Simulation summary

Task: estimate the GGA-PBEsol result for CrWMo2O12 (Imm2).
Answer: ΔEf -1.86 eV per atom

Task: estimate the rev-vdW-DF2 result for monoclinic AlGa3P2Sb2 (Cm).
Answer: V/N 23.6 A^3/atom

Q: What does MACE-MPA-0 (machine-learned potential) give for corundum-type indium oxide?
A: The V/N is 13.2 A^3/atom.
Experiment gives it a volume of 12.61 Å³/atom (diffraction).

Q: What does GGA-PBEsol give for B2 CoFe?
A: The mass density is 8.685 g/cm^3, the mean nearest-neighbor separation is 2.425 Å, the lattice parameter a is 2.800 Å and the mean distance between the cobalt site and the 12 closest atoms is 2.550 Å.
When it is measured, the density is 8.2 g/cm³ (wairauite) and a = 2.856 Å (wairauite).

Task: estimate the GGA-PBEsol result for alpha-aluminum phosphate (-1.6% equibiaxial strain in (0001)).
Answer: lattice parameter a 4.907 Å, lattice parameter c 11.07 Å, mass density 2.631 g/cm^3, mean nearest-neighbor separation 1.569 Å, shortest center-to-vertex distance in the Al coordination polyhedron 1.742 Å and first-shell Al bond distance (max.) 1.750 Å
Measurements on unstrained AlPO4 (berlinite (trigonal), P3121) find a density of 2.62 g/cm³ (from lattice parameters). Measurements on unstrained AlPO4 (berlinite, P3121) find a = 4.942 Å (298 K, X-ray diffraction).

Task: estimate the HSE06@PBE result for monoclinic InAlO3 (Cm).
Answer: calculated VBM–CBM gap 3.61 eV

Task: estimate the LDA result for InGaSe2 (R3m) (-1% biaxial strain in the (0001) plane) (remark: without LO-TO splitting).
Answer: maximum zone-center phonon frequency (no LO-TO splitting) 276 cm⁻¹

Task: estimate the PBE+D3(BJ) result for rhombohedral tantalum diselenide (R3m) (in the TaS2 lattice).
Answer: mean nearest-neighbor separation 2.555 Å and mean distance between the selenium site and the 3 closest atoms 2.556 Å

Task: estimate the GFN1-xTB (tight binding) result for monoclinic GeSi3 (C2/m) (ε_[100] = -0.75%, uniaxial).
Answer: strain-induced change in total energy 0.517 meV atom⁻¹ and uniaxial stress σ (positive in tension) -0.982 GPa

Task: estimate the GGA-PBEsol result for tetragonal PbSrTi2O6 (P4mm) (in the BaSrTi2O6 lattice).
Answer: calculated VBM–CBM gap 1.75 eV
As measured, Pb0.5Sr0.5TiO3 (alloy) has an optical gap of 3.55 eV (film).

Q: What does GGA-PBEsol give for hexagonal ZrSiC2 (P63mc) (remark: without LO-TO splitting)?
A: The maximum zone-center phonon frequency (no LO-TO splitting) is 799 cm⁻¹.

Task: estimate the non-SCC DFTB (tight binding) result for cubic diamond (carbon) (ε_[001] = +1.5%, uniaxial).
Answer: strain-induced change in total energy 4.213 meV atom⁻¹ and uniaxial stress σ (positive in tension) 15.80 GPa

Q: What does r2SCAN+rVV10 give for tetragonal TiAg (P4/nmm)?
A: The average DOS within approximately ±0.2 eV of the Fermi level is 0.529 states/eV per atom and the average electron speed at the Fermi level is 4.262 10⁵ m/s.

Q: What does PBEsol0 give for cubic NbMnCoAl (F-43m) (-1.5% biaxial (001) strain at constant perpendicular cell length) (remark: doubtful: it includes the strain energy of another functional's geometry)?
A: The strain-induced change in total energy is -3.366 meV atom⁻¹.

Task: estimate the r²SCAN result for rhombohedral Sc2InAlO6 (R3) (2 GPa).
Answer: V/N 11.0 A^3/atom

Q: What does LDA give for orthorhombic GdScAlN3 (Imm2)?
A: The mass density is 6.572 g/cm^3, the mean nearest-neighbor separation is 2.140 Å, the lattice parameter a is 3.127 Å, the b-axis length is 4.639 Å, the lattice parameter c is 9.448 Å and the mean distance between the gadolinium site and the 6 closest atoms is 2.337 Å.

Task: estimate the GGA-PBEsol result for monoclinic H12CrP4Cl2I (C2/m) (remark: doubtful).
Answer: directionally averaged hole effective mass (harmonic mean) 2.972 m₀

Q: What does PET-OMat-S (machine-learned potential) give for orthorhombic ZnHgSeTe (Pmm2)?
A: The incompressibility is 42 GPa.

Task: estimate the HSE06 result for a free-standing 2D crystal of ZnLu2S4.
Answer: calculated direct band gap 0.648 eV

Task: estimate the r²SCAN result for tetragonal Pb3Si (P-4m2).
Answer: incompressibility 36 GPa

Task: estimate the GGA-PBE result for a free-standing 2D crystal of ferric chloride.
Answer: electron affinity 6.54 eV

Task: estimate the GGA-PBE result for orthorhombic CsRbSr2Cl6 (Amm2) (-0.5% equibiaxial strain in (001)).
Answer: strain-induced change in total energy 0.316 meV atom⁻¹ and average of the two in-plane principal stresses (tension taken as positive) -0.140 GPa

Task: estimate the GGA-PBE result for orthorhombic Zr2NbN3 (Cmmm).
Answer: calculated VBM–CBM gap 0.00 eV

Q: What does HSE06@PBE give for matlockite-type BaFCl (P4/nmm) (+1% uniaxial strain along [110], other dimensions held)?
A: The calculated VBM–CBM gap is 6.88 eV.

Q: What does HSEsol give for a free-standing 2D crystal of GeSb2Se4?
A: The calculated direct band gap is 0.612 eV.

Task: estimate the GGA-PBEsol result for MoTi7N8 (P2/m).
Answer: calculated VBM–CBM gap 0.00 eV

Task: estimate the HSE06@PBE result for monoclinic Ge2SSe (C2/m).
Answer: calculated VBM–CBM gap 0.00 eV
In experiments on Ge2SSe (alloy, Pnma), the band gap is 1.28 eV (optical absorption).

Q: What does GGA-PBEsol give for orthorhombic Ge2C (Imma)?
A: The lattice parameter a is 2.593 Å, the b-axis length is 12.38 Å, the lattice parameter c is 5.606 Å, the mass density is 5.804 g/cm^3 and the mean nearest-neighbor separation is 1.903 Å.

Task: estimate the SevenNet-l3i5 (machine-learned potential) result for La2CoO4 (I4/mmm).
Answer: V/N 13.9 A^3/atom
Experiment gives La2CoO4 (Cmce) a volume of 13.50 Å³/atom (diffraction).

Q: What does LDA give for pyrochlore Pb2Nb2O7 (-2.4% biaxial (001) strain at constant perpendicular cell length)?
A: The effective mass of electrons is 0.88 m₀.

Task: estimate the PET-OMat-S (machine-learned potential) result for hexagonal LiNbNCl (P-6m2).
Answer: V/N 13.6 A^3/atom

Task: estimate the GW (G0W0@PBE) result for rhombohedral lithium niobate (R3m) (remark: doubtful: differences from other cells or methods may come from unequal k-meshes, smearings or other settings).
Answer: calculated direct band gap 5.354 eV
As measured, LiNbO3 (R3c) has a smallest direct gap of 4.3 eV (single crystal, 298 K, direct transition).